Crystal	Symmetry	System	Method	Remark	Result	experimental value
Nb<sub>3</sub>Cl<sub>7</sub>	Cmce, #64	-	rev-vdW-DF2	-	volume 23.0 Å³ per atom	volume 22.77 Å³/atom (diffraction)
gaseous SiMe2F⁺	-	singlet, cation of: fluorodimethylsilicon	ωB97X-D3(BJ)	-	Si-C distance (center to ligand) 1.810 Å; Si-F distance 1.557 Å; C-Si-C angle 130 degrees; C-Si-F angle 115 degrees	-
bare W(110) slab	-	reacted AsH3 (split into As (on W) and 3 × H (on W)), surface coverage 0.88 nm⁻²	r2SCAN on r2SCAN+rVV10 geometries	other products may be lower	work function with the adsorbate 4.90 eV	-
BN	F-43m	interstitial Ru	G₀W₀@r2SCAN + r2SCAN relaxation energies	a lower state may be missing; not converged with the cell's size; less sure for a partly filled d or f shell; a charge may not be stable; the host's gap may be too narrow; not checked against measurements	transition level above valence band (+1/0) 4.06 eV	-